Simulation summary

crystal  symmetry  case  theory  remark  VBM depth below vacuum [eV]  measured
Al₂O₃  R3m  (112̄0) face, 7.6-Å-thick slab  HSE06@PBE  -  8.04  -
NbS2Cl2  C2/m  sheet, 2 layers  HSE06@PBE  -  5.86  -
SnSeO₄  -  2D form  PBE  -  7.55  -
ordered GaTe₀.₅Se₀.₅  P6₃mc  2D form, number of layers: 4  LDA  doubtful  5.62  -
cooperite (PtS)  -  (101) face, 18.1-Å-thick slab  r²SCAN  -  5.61  -
rocksalt CsCl  -  (110) face, 17.5-Å-thick slab  HSE06+D3(BJ)  -  6.41  CsCl (Pm-3m): ionisation energy 7.71 eV (photoelectric threshold)
PbSe  Cmcm  2D form, number of layers: 2  PBE0@PBE  -  5.16  -
YNbO4  P2/c  (001) surface, 5.3 Å film  PBEsol  -  7.27  -
ordered Sb₂S₀.₅Se₁.₅Te  Cm  2D form, number of layers: 2  HSE06@PBE  doubtful  5.81  -
rhombohedral MoS₂  -  2D form, number of layers: 3  PBEsol  doubtful  5.20  MoS2 (2H monolayer, P63/mmc): ionisation energy 6.02 eV (monolayer, UPS)
La₂YLuO₆  P3m1  (112̄0) face, 7.6-Å-thick slab  PBE  -  4.17  -
cubic K₂SiF₆  -  (110) face, 11.7-Å-thick slab  r²SCAN  -  8.79  -
Nb₂SeS₃Br₄  Cm  2D form, layer number N = 1  r2SCAN+D3(BJ)  -  5.85  -
CsBSe₃  P2₁/c  (001) face, 6.1-Å-thick slab  PBE  -  4.50  -
SnSi2Ge3  Imm2  (010) surface, 6.1 Å film, hydrogen-capped  HSE06@PBE  -  4.58  -
Hf₂TiS₆  C2/m  2D form, layer number N = 1  rev-vdW-DF2  -  6.31  -
InP  -  (110) face, 8.4-Å-thick slab  PBEsol  -  5.24  ionisation energy 5.69 eV ((110) face, photothreshold)
HfSSe  P3m1  2D form, layer number N = 1  HSE06@PBE  -  6.15  -
MoW₂S₃Se₃  -  2D form  BLYP  doubtful  5.57  -
ordered Sn₀.₂₅Si₀.₇₅  Fmm2  (100) face, H-passivated thin film, t = 8.1 Å  PW91  -  4.80  -
HfSnO4  P21/m  (001) surface, 13.6 Å film  TPSS  -  6.62  -
CuPt-ordered InP₀.₅As₀.₅  -  (112̄0) face, 4.2-Å-thick slab  PBE  -  5.31  -
hexagonal GaP  -  (101̄0) face, 6.7-Å-thick slab  r²SCAN  -  5.60  GaP (F-43m): ionisation energy 6.01 eV
TlNaF₂  R3̄m  (112̄0) face, 3.5-Å-thick slab  LDA  -  6.08  -